First-principles data

GGA-PBE gives FePt2Ni9 (space group P4/mmm) a lattice parameter a of 3.623 angstrom, a lattice parameter c of 10.84 angstrom, a density of 11.38 g/cm3 and a nearest-neighbor distance averaged over all atoms of 2.526 angstrom.
GFN1-xTB (tight binding) gives monoclinic ordered Si0.5Ge0.5 (space group Cm) (+2% biaxial strain in the (001) plane) (remark: doubtful: the gap is so narrow that the bands may be inverted) a hole eff. mass (directional harmonic avg.) of 0.186 mₑ.
GLLB-SC predicts that monoclinic ZnCd2Cl6 (space group C2/m) has an electron effective mass of 0.44 mₑ.
GGA-PBEsol predicts that orthorhombic silica (space group Pna2_1) (+2.4% uniaxial strain along [001]) (remark: doubtful) has a hole eff. mass (directional harmonic avg.) of 3.221 mₑ.
HSE06@PBE predicts that orthorhombic ordered In0.8Al0.2P (space group Imm2) (at 2 GPa) has a calculated bandgap of 1.7 eV. Measurements on In0.8Al0.2P (P63mc) find a band gap of 1.8 eV (nanostructure, 300 K, broad cathodoluminescence peak assigned to the shell).
SCAN predicts that trigonal Nb2Ca4O9 (space group P-3m1) (remark: doubtful: it includes the strain energy of another functional's geometry) has a ΔH_f of -3.1 eV atom⁻¹.
rev-vdW-DF2 predicts that orthorhombic VNbTi2O8 (space group Cmm2) (remark: doubtful: it includes the strain energy of another functional's geometry) has a ΔH_f of -2.9 eV atom⁻¹.
r²SCAN predicts that Pb2SO5 (space group C2/m) has a volume of 16 Å³/atom. Experimentally, it has a volume of 15.61 Å³/atom (diffraction).
PET-OMat-S (machine-learned potential) gives cubic ordered Ti0.5Hf0.5Fe2 (space group F-43m) a Hill-averaged shear modulus G_H of 67.43 GPa, a Young's modulus E in the Hill approximation of 170.2 GPa, an elastic constant C11 of 194.5 GPa, an elastic constant C12 of 81.60 GPa and an elastic constant C44 of 75.91 GPa.
GGA-PBE predicts that L10 PtPd (space group P4/mmm) has a mean density of states in a window of roughly ±0.2 eV centred on E_F of 1.910 states/eV per atom, a Hill-averaged shear modulus G_H of 58.39 GPa, a Young's modulus E in the Hill approximation of 160.4 GPa, an elastic constant C11 of 313.2 GPa, an elastic constant C12 of 140.4 GPa and an elastic constant C13 of 182.8 GPa.
LDA (VWN) predicts that tetragonal SnAg2Sc2 (space group P4/mbm) has a mean density of states in a window of roughly ±0.2 eV centred on E_F of 0.535 states/eV per atom.
PBE+D3(BJ) gives rhombohedral AuSbTe2 (space group R3m) a mean density of states in a window of roughly ±0.2 eV centred on E_F of 0.599 states/eV per atom and a ⟨v_F⟩ of 8.073 10⁵ m/s.